DFT results

In4AlN3P2 (Cm, no. 8); r2SCAN-L; calculated band gap Eg: 0.00 eV
SrSbO3 (C2/m, no. 12); HSE06; calculated band gap Eg: 1.89 eV
4H-tin disulfide; HSE06; calculated band gap Eg: 2.16 eV; vs expt.: band gap = 2.22 eV (4-layer polytype, optical absorption)
MnAl (manganese aluminum) (Pm-3m, no. 221), +0.75% uniaxial strain along [111]; HSE06; calculated band gap Eg: 0.00 eV
Mg4La4BiAs3O2 (Amm2, no. 38), on the lattice of Mg4La4BiSb3O2; optB86b-vdW; calculated band gap Eg: 0.00 eV
ordered AlP0.5As0.5 (R3m, no. 160), -2.4% biaxial strain in the (10-10) plane; GW (G₀W₀@r2SCAN); calculated band gap Eg: 1.98 eV
YGaGe (P63/mmc), on the lattice of YSiGe; r2SCAN+SOC; calculated band gap Eg: 0.00 eV
YSc4Pt5 (P4/mmm, no. 123); vdW-DF2; calculated band gap Eg: 0.00 eV
4H-silicon carbide, +3.6% shear strain between [1-100] and [0001]; HSE06; calculated band gap Eg: 2.97 eV; vs expt.: unstrained SiC (4H, P63mc): band gap = 3.26 eV (indirect)
AuCl3 (P21/c), -1% uniaxial strain along [100]; rev-vdW-DF2; calculated band gap Eg: 1.01 eV
grumiplucite (HgBi2S4) (C2/m, no. 12); RS-DDH; calculated band gap Eg: 1.75 eV; vs expt.: band gap = 1.41 eV (powder, diffuse reflectance)
Mg2SnSiN4 (Aem2); PBEsol+D3(BJ); calculated band gap Eg: 1.65 eV
MgZn5O6 (C222), -1.6% biaxial strain in the (010) plane; vdW-DF-cx; calculated band gap Eg: 1.20 eV
Pt6Co5Si (Cmmm, no. 65); HISS; calculated band gap Eg: 0.00 eV
Hf2SiGeO8 (I-4m2); HSE06; calculated band gap Eg: 6.97 eV
CrIr2Sn (Fm-3m, no. 225); HSE06; calculated band gap Eg: 0.00 eV
NiIr2Se4 (C2/m, no. 12), -2.4% uniaxial strain along [001]; PBEsol+DMFT; calculated band gap Eg: 0.00 eV
Ag5Al4 (Immm, no. 71), -2.4% biaxial strain in the (010) plane; LDA; calculated band gap Eg: 0.00 eV
Pb5BeS3Se3 (P3m1), on the lattice of Hg5BeS3Se3; HSE06; calculated band gap Eg: 0.95 eV
Ga2Se2Te (I41md, no. 109), +0.5% biaxial strain in the (100) plane; DD-PBE0; calculated band gap Eg: 2.58 eV
CsTl2NbSe4 (I-42m, no. 121), on the lattice of CsTl2NbS4; HSE06; calculated band gap Eg: 2.71 eV
Sr2Sc2O5 (P4/mmm, no. 123); SCAN+rVV10; calculated band gap Eg: 2.36 eV
YLa3O6 (R-3, no. 148); r2SCAN; calculated band gap Eg: 4.30 eV
TiAl3-type Pd3In (I4/mmm, no. 139), -1.5% uniaxial strain along [100]; r2SCAN; calculated band gap Eg: 0.00 eV